First-principles data

Task: estimate the PBEsol result for ordered AlP₀.₂As₀.₈ (I-4).
Answer: volume 22 Å³/atom

Q: What does r2SCAN give for Zr₂Pb₃O₇ (I4/mmm) (12 GPa)?
A: The volume is 14 Å³/atom.

Task: estimate the MACE-MPA-0 (machine-learned potential) result for ordered In₀.₅Ga₀.₅Se₀.₅Te₀.₅ (Ima2).
Answer: volume 30 Å³/atom

Q: What does PET-MAD-S 1.6 (machine-learned potential) give for ordered AlTe₀.₅S₀.₅ (Fmmm)?
A: The volume is 25 Å³/atom.

Task: estimate the MACE-MPA-0 (machine-learned potential) result for WRu3 (Pm-3m).
Answer: volume 15 Å³/atom

Q: What does r2SCAN give for ordered Ge₀.₁₂₅Si₀.₈₇₅ (Cm) (2 GPa)?
A: The volume is 20 Å³/atom.

Q: What does PET-MAD-S 1.6 (machine-learned potential) give for Al₃B₅N₈ (Cm)?
A: The volume is 11 Å³/atom.

Q: What does r2SCAN+rVV10 give for YB₆ (Pm-3m)?
A: The volume is 10 Å³/atom.

Q: What does PBEsol give for ordered Mg₀.₅Cd₀.₅F₂ (Cmmm) (-0.5% (001) biaxial strain)?
A: The volume is 13 Å³/atom.

Q: What does r2SCAN give for BiCoZr (F-43m)?
A: The volume is 20 Å³/atom.

Task: estimate the SevenNet-l3i5 (machine-learned potential) result for Bi₂Cu₃PS₆ (P-3m1).
Answer: volume 18 Å³/atom

Task: estimate the PBEsol result for YScO₃ (R3c).
Answer: volume 13 Å³/atom

Q: What does PBEsol give for Nb₃Te₄ (P6₃/m)?
A: The volume is 25 Å³/atom.
In experiments on Nb3Te4 (P63/m), the volume is 25.69 Å³/atom (diffraction).

Q: What does PET-MAD-S 1.6 (machine-learned potential) give for ordered LiTa₀.₅Nb₀.₅O₃ (R3) (-2.25% axial strain in the [0001] direction)?
A: The volume is 10 Å³/atom.

Task: estimate the PET-MAD-S 1.6 (machine-learned potential) result for ordered Sc₀.₆Al₀.₄N (C2/m) (-4.5% (100) biaxial strain).
Answer: volume 9 Å³/atom

Q: What does PBE give for AlSc₅N₆ (C2/m) (-0.5% axial strain in the [100] direction)?
A: The volume is 11 Å³/atom.

Task: estimate the PBE result for SnNiCoSi (P4mm) (-1.5% (001) biaxial strain).
Answer: volume 14 Å³/atom

Q: What does Stillinger-Weber (force field) give for Zn₃Cd₄S₇ (Imm2)?
A: The volume is 23 Å³/atom.

Q: What does r2SCAN give for Zn₃As₂ (Ia-3)?
A: The volume is 20 Å³/atom.
Experimentally, Zn3As2 (Pn-3m) has a volume of 19.61 Å³/atom (diffraction).

Task: estimate the LDA result for ordered In₀.₅Ga₀.₅N (R3m) (1 GPa).
Answer: volume 13 Å³/atom

Task: estimate the rigid-ion Morse (force field) result for AlScO₃ (R3c) (+2% axial strain in the [1-100] direction).
Answer: volume 10 Å³/atom
In the lab, unstrained AlScO3 (Pnma) shows a volume of 9.30 Å³/atom (283 K, diffraction).

Q: What does PBEsol give for CdS (P6₃mc)?
A: The volume is 25 Å³/atom.
Measurements on CdS (F-43m) find a volume of 24.81 Å³/atom (diffraction).

Q: What does MACE-MPA-0 (machine-learned potential) give for BaZn2PAs (P3m1)?
A: The volume is 24 Å³/atom.

Q: What does r2SCAN give for W3Ta4 (R-3m)?
A: The volume is 18 Å³/atom.